Task: estimate the Stillinger-Weber (force field) result for wurtzite zinc(II) selenide.
Answer: mean atomic volume 22.8 Å3/atom
As measured, ZnSe (P63mc) has a volume of 22.39 Å³/atom (diffraction).

Q: What does r2SCAN meta-GGA give for orthorhombic CSi7 [Amm2] (-1.2% biaxial strain in the (100) plane)?
A: The mean atomic volume is 17.1 Å3/atom.

Q: What does GFN1-xTB (tight binding) give for rhombohedral ordered Sn0.125Ge0.625Si0.25 [R3m]?
A: The mean atomic volume is 24.6 Å3/atom.

Task: estimate the LDA+U result for tetragonal lead zirconate titanate 50/50 [P4mm] (remark: doubtful: it relaxed to a cell whose proportions differ from the given one's by over 8%).
Answer: mean atomic volume 13.1 Å3/atom

Task: estimate the r2SCAN meta-GGA result for hexagonal tantalum mononitride [P63mc].
Answer: mean atomic volume 12.9 Å3/atom
Measurements on TaN (P6/mmm) find a volume of 11.31 Å³/atom (diffraction).

Task: estimate the r2SCAN+D3(BJ)-ATM result for hexagonal Al4B4N4As3P [P-6m2] (+1.5% biaxial strain in the (0001) plane).
Answer: mean atomic volume 16.0 Å3/atom

Task: estimate the PET-OMAD-S (machine-learned potential) result for hexagonal YRu3Si2 [P6/mmm].
Answer: mean atomic volume 15.7 Å3/atom

Q: What does MACE-MPA-0 (machine-learned potential) give for tetragonal Mg2Pb3As3 [P4mm]?
A: The mean atomic volume is 25.0 Å3/atom.

Q: What does DFT (PBE) give for pyrite platinum diphosphide?
A: The mean atomic volume is 15.9 Å3/atom.
In the lab, it shows a volume of 15.40 Å³/atom (diffraction).

Q: What does PET-OMat-S (machine-learned potential) give for monoclinic Mn2IrCo [C2/m] (remark: not the ground state)?
A: The mean atomic volume is 11.7 Å3/atom.

Task: estimate the PBE+D3(BJ) result for γ-cuprous iodide [F-43m] (started as zinc blende).
Answer: mean atomic volume 26.6 Å3/atom
When it is measured, the volume is 29.08 Å³/atom (diffraction).

Task: estimate the DFT (PBE) result for tetragonal Al2Mo [P4/mmm].
Answer: mean atomic volume 19.2 Å3/atom

Task: estimate the DFT-LDA result for orthorhombic SrPbZr2O6 [Pmm2].
Answer: mean atomic volume 13.9 Å3/atom

Q: What does CHGNet 0.3.0 (machine-learned potential) give for orthorhombic AuSbSSe [Amm2] (at 1 GPa)?
A: The mean atomic volume is 22.1 Å3/atom.

Task: estimate the rev-vdW-DF2 result for hexagonal boron monophosphide [P-6m2].
Answer: mean atomic volume 16.0 Å3/atom
As measured, BP (F-43m) has a volume of 11.68 Å³/atom (diffraction).

Task: estimate the rigid-ion Morse (force field) result for TiSnO4 [Pnc2].
Answer: mean atomic volume 11.1 Å3/atom

Task: estimate the rSCAN result for cubic hafnium dodecaboride [Fm-3m].
Answer: mean atomic volume 7.7 Å3/atom

Task: estimate the GFN1-xTB (tight binding) result for rhombohedral Co3NiSi8 [R-3m] (+3% biaxial strain in the (0001) plane).
Answer: mean atomic volume 14.4 Å3/atom

Q: What does r2SCAN+D3(BJ)-ATM give for rhombohedral GaSnAs2 [R-3m] (at 7.5 GPa)?
A: The mean atomic volume is 19.3 Å3/atom.

Q: What does SevenNet-0 (machine-learned potential) give for trigonal Sr3Hf2PbO9 [P-3m1]?
A: The mean atomic volume is 14.7 Å3/atom.

Task: estimate the PET-MAD-S 1.6 (machine-learned potential) result for NbW2Mo2 [Fmmm] (-1% uniaxial strain along [100]).
Answer: mean atomic volume 16.2 Å3/atom

Q: What does DFT (PBEsol) give for orthorhombic ordered InAs0.25Sb0.75 [Cmmm]?
A: The mean atomic volume is 25.0 Å3/atom.

Q: What does DFT-LDA give for tetragonal ScGaAl2N4 [P-42m] (at 15 GPa)?
A: The mean atomic volume is 10.6 Å3/atom.

Task: estimate the SevenNet-l3i5 (machine-learned potential) result for trigonal In3PAs2 [P3m1] (-1.5% biaxial strain in the (0001) plane).
Answer: mean atomic volume 28.0 Å3/atom